At the r²SCAN+D3(BJ)+SOC level, MgTe [Fm-3m] (-1% uniaxial strain along [111]) shows a volume of 26 Å³/atom. When unstrained MgTe (P63mc) is measured, the volume is 32.42 Å³/atom (diffraction).
According to GGA-PBE, PtNiSi2 [Pmc21] (+1% uniaxial strain along [010]) has a lattice constant a of 3.460 Å, a lattice constant b of 5.913 Å, a lattice constant c of 5.399 Å, a density of 9.317 g/cm³, a mean distance to the nearest neighbour of 2.342 Å and a shortest distance from Pt to its first shell of neighbours of 2.399 Å.
At the DFT-LDA level, InGaCl2Br2 [C2/m] (+2% biaxial strain in the (100) plane, other dimensions held) shows a calculated smallest direct gap of 1.781 eV.
According to HSE06@PBE, stishovite (silicon(IV) oxide) [P4$_2$/mnm] has a calculated smallest direct gap of 7.160 eV. Experiment gives it an optical gap of 8.75 eV (single crystal, 290 K, optical absorption threshold).
At the GGA-PBE level, SrAg$_2$ZrTe$_4$ [Cmm2] shows a calculated smallest direct gap of 1.360 eV.
According to GGA-PBEsol, LuSi$_2$NbO$_8$ [I$\bar{4}$m2] has a volume of 11 Å³/atom.
According to GGA-PBEsol, zinc silicon nitride (ZnSiN$_2$) [P3m1] has a volume of 10 Å³/atom.
According to PBEsol+U, ZnLa$_4$HgSe$_8$ [I$\bar{4}$] (-2% biaxial strain in the (001) plane) has a calculated smallest direct gap of 1.308 eV.
At the WC level, ordered Mg$_{0.5}$Zn$_{0.5}$O [P3m1] (+3% uniaxial strain along [0001]) shows a calculated smallest direct gap of 1.647 eV. Measurements on Mg0.5Zn0.5O (alloy, P63mc) find a band gap of 4.5 eV (film).
According to revPBE, ordered Ga$_{0.5}$Al$_{0.5}$P [P3m1] has a volume of 21 Å³/atom.
According to SevenNet-l3i5 (machine-learned potential), MnS2 [Pnnm] (+3% biaxial strain in the (001) plane) has an energy relative to the unstrained cell of 12.84 meV/atom and a mean in-plane stress, positive in tension of 4.516 GPa.
According to PET-MAD-S 1.6 (machine-learned potential), Al$_4$HfZrC$_5$ [R3m] has an elastic constant C44 of 136.1 GPa.
According to DFT-LDA, ordered MnS$_{0.5}$Se$_{0.5}$ [P4mm] (remark: doubtful) has a net magnetic moment of 0.7 μB/atom.
At the SevenNet-0 (machine-learned potential) level, MgHg$_2$S$_2$Se [P3m1] shows a formation energy of -0.5 eV/atom.
According to PET-MAD-S 1.6 (machine-learned potential), BaSrHfZrO$_6$ [R$\bar{3}$m] (-2% uniaxial strain along [1-100]) has an energy relative to the unstrained cell of 4.444 meV/atom and a uniaxial stress, positive in tension of -4.928 GPa.
At the PET-OMat-S (machine-learned potential) level, PtNiGe$_3$ [P3m1] shows a volume of 17 Å³/atom.
According to PBEsol0, Na$_4$SiGeO$_6$ [Cm] (at 9 GPa) has a calculated smallest direct gap of 6.463 eV.
At the r²SCAN level, CsLiAu$_2$Cl$_6$ [I$\bar{4}$m2] (at 3 GPa) shows a volume of 26 Å³/atom.
According to GGA-PBE, thallium monochloride (TlCl) [Fm$\bar{3}$m] (+2.25% uniaxial strain along [001]) has an energy relative to the unstrained cell of 1.526 meV/atom and a uniaxial stress, positive in tension of 0.647 GPa.
According to PBE+U, YAgMnO$_4$ [Pbcm] has a lattice constant a of 12.50 Å, a lattice constant b of 5.381 Å and a lattice constant c of 5.230 Å.
According to GGA-PBE, SnMoO$_4$ [Cmmm] has a formation energy of -1.7 eV/atom.
At the SevenNet-l3i5 (machine-learned potential) level, CsBrF [I4/mmm] (remark: without LO-TO splitting) shows a highest zone-center phonon frequency of 300 cm-1.
According to GGA-PBE, NbNO [I4$_1$md] (at 16 GPa) has a volume of 12 Å³/atom. Experiment gives NbNO (P21/c) at ambient pressure a volume of 10.65 Å³/atom (diffraction).
At the HSEsol level, a freestanding sheet of Sb$_2$SeTe$_2$ (remark: doubtful: the step to a band edge, which was taken from another method's bands, may not hold here) shows an ionization energy of 5.8 eV.
At the PET-MAD-S 1.6 (machine-learned potential) level, In$_2$GaAl$_3$As$_6$ [Cm] shows a formation energy of -0.5 eV/atom.
At the DFT-LDA level, CoPt$_2$NiSi$_4$ [Pm] shows a formation energy of -0.7 eV/atom.
According to r²SCAN, HfVO$_4$ [Pc] (spins ferromagnetic) has a largest spin moment on one atom of 0.787 μB.
At the GGA-PBEsol level, Ag2InGaO4 [P2/m] shows a transverse speed of sound in a polycrystal of 2.314 km/s and an elastic Debye temperature of 328.4 K.
At the PET-MAD-S 1.6 (machine-learned potential) level, Sc4AlN5 [R-3m] (-2.4% biaxial strain in the (0001) plane) shows a volume of 10 Å³/atom.
At the GLLB-SC level, PbSiCSe [R3m] (at 2 GPa) shows a calculated smallest direct gap of 1.764 eV.
At the GGA-PBE level, In2Al2GaSb5 [C2] shows a formation energy of -0.2 eV/atom.
According to HSE, Cu$_2$InAlO$_4$ [P$\bar{3}$m1] (+1.5% biaxial strain in the (10-10) plane) has a calculated band gap of 2.0 eV.